[rev-vdW-DF2] PtVMoS6 in Cm, at 4 GPa: calculated energy band gap = 0.00 eV
[PBE0] trigonal Sr2CoZnO2Se2 in P3m1: calculated energy band gap = 3.32 eV
[DFT (LDA)] monoclinic C5H8S3 in C2/c: calculated energy band gap = 2.18 eV
[vdW-DF] rhombohedral In5N4As in R3m: calculated energy band gap = 0.00 eV
[HSE06+D3] orthorhombic C3H3BrO2 in Cmc21, at 4 GPa: calculated energy band gap = 3.89 eV
[DFT (LDA)] trigonal NaLiHfF6 in P312: calculated energy band gap = 7.68 eV
[HSE06+D3] 1T-stannic selenide: calculated energy band gap = 1.41 eV; vs experiment: band gap 1.21 eV (1T layered hexagonal (trigonal), 77.6 K, scanning tunneling spectroscopy)
[DFT (r2SCAN)] 2H-vanadium(IV) sulfide: calculated energy band gap = 0.00 eV
[DFT (r2SCAN)] InAl3BAs5 in R3m, +0.75% shear strain between [11-20] and [1-100]: calculated energy band gap = 0.00 eV
[hybrid DFT (HSE06)] tetragonal HfZrPt12In2 in I4/mmm, +3% biaxial strain in the (110) plane: calculated energy band gap = 0.00 eV
[LAK] HfAgSi2 in P4/nmm: calculated energy band gap = 0.00 eV
[hybrid DFT (HSE06)] columbite titanium(IV) oxide: calculated energy band gap = 4.13 eV; vs experiment: TiO2 (Pbcn): band gap 3.18 eV (powder, nanostructure, valence-loss EELS and UV-VIS diffuse reflectance)
[DD-r2SCANH] CaMgC2N4 in R-3m: calculated energy band gap = 6.14 eV
[M05] monoclinic KCaSbBr2Cl4 in C2: calculated energy band gap = 5.13 eV
[r2SCANh] cinnabar (mercury(II) sulfide), +0.75% biaxial strain in the (11-20) plane: calculated energy band gap = 2.54 eV; vs experiment: unstrained HgS (P3121): band gap 2.0 eV (red form)
[DFT (r2SCAN)] rhombohedral InSbF6 in R-3 (remark: doubtful: two programs disagree under PBEsol): calculated energy band gap = 3.28 eV